First-principles data

Mg2Pt3O8 (R-3m, No. 166)
functional: B3LYP
average volume per atom: 12.0 A^3/atom

Na7Be8MnSiO4(AsO4)7 (P1, No. 1)
functional: DFT-r2SCAN
average volume per atom: 11.8 A^3/atom

AgIn5Se8 (F-43m, No. 216)
functional: r²SCAN+rVV10
average volume per atom: 26.2 A^3/atom
measured: AgIn5Se8 (P-42m): volume = 27.86 Å³/atom (diffraction)

Cu4Ga3IrTe8 (P-4, No. 81)
functional: DFT-r2SCAN
average volume per atom: 26.8 A^3/atom

wurtz-stannite Ag2CdSiS4
functional: r²SCAN+rVV10
average volume per atom: 21.9 A^3/atom

Na2Sn(SH)6 (R-3, No. 148)
functional: r²SCAN+rVV10
average volume per atom: 17.6 A^3/atom

AgPb7Al16Se16S16 (P2, No. 3)
functional: HSEsol
average volume per atom: 23.9 A^3/atom

Mg10GeTe12 (P3, No. 143)
functional: DFT-r2SCAN
average volume per atom: 34.2 A^3/atom